{"compound": "Ga₅AlN₂P₄", "space_group": "P3m1, no. 156", "method": "DFT-r2SCAN", "lattice constant a [Å]": 3.649, "lattice constant c [Å]": 17.92, "density [g/cm³]": 4.240, "mean distance to the nearest neighbour [Å]": 2.164, "shortest distance from P to its first shell of neighbours [Å]": 2.287, "longest distance from P to its first shell of neighbours [Å]": 2.359}
{"compound": "CdZn₃Se₂STe", "space_group": "Cm, no. 8", "method": "DFT-PBEsol", "remark": "without LO-TO splitting", "highest zone-center phonon [cm⁻¹]": 271}
{"compound": "CoRhO₄", "space_group": "P2/m, no. 10", "method": "r²SCAN+D3(BJ)", "density of states within about 0.4 eV of the Fermi level [states/eV per atom]": 0.651, "spin polarisation near the Fermi level [%]": -45.85, "highest zone-centre vibration of the computed cell [cm⁻¹]": 595.0, "largest spin moment on one atom [μB]": 0.565}
{"compound": "La4CuGa", "space_group": "P4/mmm", "method": "rev-vdW-DF2", "remark": "doubtful: it includes the strain energy of another functional's geometry", "formation energy [eV per atom]": -0.2}
{"compound": "ZnTl₂SnP₄", "space_group": "I4̄2m, no. 121", "method": "MACE-MPA-0 (machine-learned potential)", "volume [Å³ per atom]": 25}
{"compound": "Sr₂CuZnN", "space_group": "P4/mmm, no. 123", "method": "DFT-HSE06", "remark": "without LO-TO splitting", "highest zone-center phonon [cm⁻¹]": 565}
{"compound": "Ga₂O₃ (gallium(III) oxide)", "space_group": "Pbcn, no. 60", "system": "+1% biaxial strain parallel to (100)", "method": "r²SCAN+D3(BJ)-ATM", "mean electronic relative permittivity": 4.241, "long-wavelength refractive index (mean over directions)": 2.059, "lab value": "unstrained Ga2O3 (C2/m): refractive index = 1.92 (at 589 nm); unstrained Ga2O3 (β, C2/m): electronic permittivity = 3.53"}
{"compound": "In₂ZrF₆", "space_group": "P3̄m1, no. 164", "system": "-3.6% (0001) biaxial strain, out-of-plane dimension fixed", "method": "DFT-HSE06", "computed smallest direct gap [eV]": 4.434}
{"compound": "BaSn₂Te₃", "space_group": "P3̄m1, no. 164", "method": "DFT-PBEsol", "bulk modulus [GPa]": 41}
{"compound": "NiCu₂Al₃", "space_group": "P3̄m1, no. 164", "method": "PET-OMat-S (machine-learned potential)", "remark": "without LO-TO splitting", "highest zone-center phonon [cm⁻¹]": 322}
{"compound": "HgTe (mercury telluride)", "space_group": "F4̄3m, no. 216", "system": "-4.5% biaxial strain parallel to (001)", "method": "DFT (LDA)", "volume [Å³ per atom]": 33, "lab value": "unstrained HgTe (F-43m): volume = 33.50 Å³/atom (diffraction)"}
{"compound": "Y₄RuZn₃", "space_group": "P4/mmm, no. 123", "system": "at the lattice parameters of Y₄RuCu₃", "method": "DFT-r2SCAN", "mean distance to the nearest neighbour [Å]": 2.965, "mean distance from the Zn site to its 8 nearest neighbours [Å]": 3.009}
{"compound": "Be₂Sn₂P₃As", "space_group": "C2, no. 5", "method": "PET-MAD-S 1.6 (machine-learned potential)", "formation energy [eV per atom]": -0.3}
{"compound": "MgHgTe2", "space_group": "P-4m2", "method": "r²SCAN+D4", "energy of mixing from HgTe and MgTe in the F-43m structure [meV/atom]": 13.83}
{"compound": "MgCd₂SeTe₂", "space_group": "Cm, no. 8", "system": "at 8 GPa", "method": "DFT-r2SCAN", "longest distance from Mg to its first shell of neighbours [Å]": 2.661, "change in volume [%]": -12.84}
{"compound": "B7P2As3Sb2", "space_group": "R3m", "system": "+1.2% biaxial strain in the (11-20) plane", "method": "GFN1-xTB (tight binding)", "energy relative to the unstrained cell [meV/atom]": 4.268, "mean in-plane stress, positive in tension [GPa]": 4.071}
{"compound": "Ta2WNi", "space_group": "P4/mmm", "method": "SevenNet-l3i5 (machine-learned potential)", "volume [Å³ per atom]": 16}
{"compound": "Sr2NH", "space_group": "P-3m1", "system": "on the lattice of Ba2NH", "method": "vdW-DF2", "lowest optical phonon at the zone centre (negative if imaginary) [cm⁻¹]": -265.8}
{"compound": "KLiBe₂As₂", "space_group": "P3̄m1, no. 164", "method": "mBEEF", "computed band gap [eV]": 1.8}
{"compound": "Mg2NiN2", "space_group": "C2/m", "system": "+3% biaxial strain in the (001) plane", "method": "MS-B86bl", "density of states within about 0.2 eV of the Fermi level [states/eV per atom]": 0.129}
{"compound": "ordered Mg₀.₅Hg₀.₅S", "space_group": "Pmc2₁, no. 26", "method": "DD-PBE0", "computed band gap [eV]": 2.3}
{"compound": "NiAs-type AlAs", "space_group": "P63/mmc", "system": "-2.4% biaxial strain in the (0001) plane", "method": "DFT-r2SCAN", "lowest optical phonon at the zone centre (negative if imaginary) [cm⁻¹]": 159.2}
{"compound": "KVCl₃", "space_group": "P6₃/mmc, no. 194", "method": "MACE-MPA-0 (machine-learned potential)", "remark": "not the ground state", "volume [Å³ per atom]": 25}
{"compound": "TiIrCoGe", "space_group": "I4̄m2, no. 119", "system": "-1% uniaxial strain parallel to [001]", "method": "PET-OMat-S (machine-learned potential)", "remark": "without LO-TO splitting", "highest zone-center phonon [cm⁻¹]": 273}
{"compound": "chalcopyrite copper aluminum disulfide", "system": "+1% uniaxial strain parallel to [001]", "method": "mBEEF", "energy relative to the unstrained cell [meV/atom]": 0.324, "uniaxial stress, positive in tension [GPa]": 0.624}
{"compound": "Ru3Zn2Si", "space_group": "Cmmm", "method": "r²SCAN+rVV10", "density of states within about 0.2 eV of the Fermi level [states/eV per atom]": 0.920}
{"compound": "Ba2RhVO6", "space_group": "Fm-3m", "method": "DFT-HSE06", "computed band gap [eV]": 1.9}
{"compound": "Tl2PdHgCl6", "space_group": "C2/m", "system": "+1.5% shear strain between [001] and [010]", "method": "DFT-PBEsol", "remark": "without LO-TO splitting", "highest zone-center phonon [cm⁻¹]": 352}
{"compound": "KScS₂", "space_group": "P3̄m1, no. 164", "method": "DFT-HSE06", "volume [Å³ per atom]": 23, "lab value": "KScS2 (R-3m): volume = 22.76 Å³/atom (292 K, diffraction)"}
{"compound": "MgFeNi₂C", "space_group": "P4/mmm, no. 123", "method": "PBEsol+DMFT", "largest lasting moment of a d shell in the paramagnet [μB]": 0.789, "largest instantaneous moment of a d shell [μB]": 1.836, "mass enhancement of the quasiparticles": 1.939}
{"compound": "La₃Rh₂In₃", "space_group": "P6̄2m, no. 189", "method": "PET-OMAD-S (machine-learned potential)", "bulk modulus [GPa]": 68}
{"compound": "HfTiN₂S", "space_group": "I4mm, no. 107", "method": "DFT-HSE06", "highest zone-centre vibration of the computed cell [cm⁻¹]": 852.5}